DFT results

Lu3Si (Pm-3m) / r²SCAN / crystal density: 10.13 g/cc / mean distance to the closest neighbouring atom: 3.177 angstrom / a-axis length: 4.492 angstrom / average Lu-site bond length (12 nearest neighbors): 3.177 angstrom
orthorhombic hafnium(IV) nitride (Pnma, No. 62) / HSE06 / computed bandgap energy: 1.94 eV [experiment: Hf3N4 (I-43d): band gap = 1.8 eV (at an unstated temperature, by x-ray absorption and emission)]
rhombohedral Pt4Au3 (R3, No. 146) / r²SCAN / ΔH_f: 0.05 eV atom⁻¹
rhombohedral Hf2MnRu3 (R-3m, No. 166) / PET-OMat-S (machine-learned potential) / compression modulus: 193 GPa
orthorhombic KTl3I4 (Cmmm, No. 65) / LDA / Debye characteristic temperature from elastic data: 112.9 K
hexagonal TlIrS2 (P63/mmc, No. 194), cell parameters taken from CsIrS2 / HSE06 / computed bandgap energy: 0.47 eV
cubic Ir7Zn (Fm-3m, No. 225) / SevenNet-0 (machine-learned potential) (remark: without LO-TO splitting) / maximum zone-center phonon frequency (no LO-TO splitting): 159 cm^-1
tetragonal HfTa3W4 (P4/mmm, No. 123) / PET-OMat-S (machine-learned potential) / ΔH_f: -0.02 eV atom⁻¹
tetragonal CoNi2Ga (P4/mmm, No. 123) / LDA (VWN) / DOS within ~0.2 eV of E_F: 1.248 states/eV per atom / mean Fermi velocity ⟨v_F⟩: 1.879 10⁵ m/s / DOS spin polarization near E_F: -69.94 % / maximum local spin moment: 1.238 μ_B
trigonal GaAl2Sb3 (P3m1, No. 156), ordered P3m1 structure with 17% unlike-atom pairs / r²SCAN / E − E(P63mc ordering): -0.896 meV atom⁻¹
rhombohedral ScSiO (R-3m, No. 166) / PBEsol / volume: 14.4 Å3/atom
trigonal LaSnSbO6 (P-31m, No. 162) / HSE06 / E − E(P312 ordering): 40.28 meV atom⁻¹
tetragonal Sn4Ta4TeSe3 (I4mm, No. 107) / LDA / DOS within ~0.4 eV of E_F: 0.472 states/eV per atom
tetragonal InCuFe2S4 (I-42m, No. 121) / MACE-MPA-0 (machine-learned potential) / lowest Γ-point phonon frequency excluding acoustic modes (imaginary reported as negative): 71.26 cm^-1
tetragonal CuHf2Sb3 (P-4m2, No. 115) / PBEsol / volume: 21.1 Å3/atom [experiment: volume = 22.03 Å³/atom (diffraction)]
tetragonal Au4Zn4Ge (I4/mmm, No. 139) / LDA / volume: 15.3 Å3/atom